DFT results

According to TM, cubic Al1 Cr1 Fe1 Ru1 in F-43m, no. 216 has a volume of 12.1 Å³/atom. According to PET-OMat-S (machine-learned potential), Al2Ga2P3As in P3m1 has a volume of 21.5 Å³/atom. At the BEEF-vdW level, TaV2Ni6Hg3 in Cmmm shows a volume of 14.8 Å³/atom. When NbS (P-6m2) is measured, the volume is 15.55 Å³/atom (diffraction). According to DFT-PBEsol, hexagonal niobium monosulfide in P-6m2, no. 187 has a volume of 15.1 Å³/atom. At the BLYP level, tetragonal Ag1 Cd1 Y2 in P4/mmm, no. 123 shows a volume of 25.9 Å³/atom. At the DFT-PBEsol level, hexagonal C2 Hf1 Si1 in P6_3mc, no. 186 shows a volume of 13.0 Å³/atom. According to DFT-PBEsol, trigonal Ag1 Au1 Cl6 in P312, no. 149 ((0001) biaxial strain, ε = +0.75%) has a volume of 22.8 Å³/atom. At the DFT-r2SCAN level, tetragonal Ge2 Ni2 Pt1 Ru1 in P4mm, no. 99 shows a volume of 13.3 Å³/atom.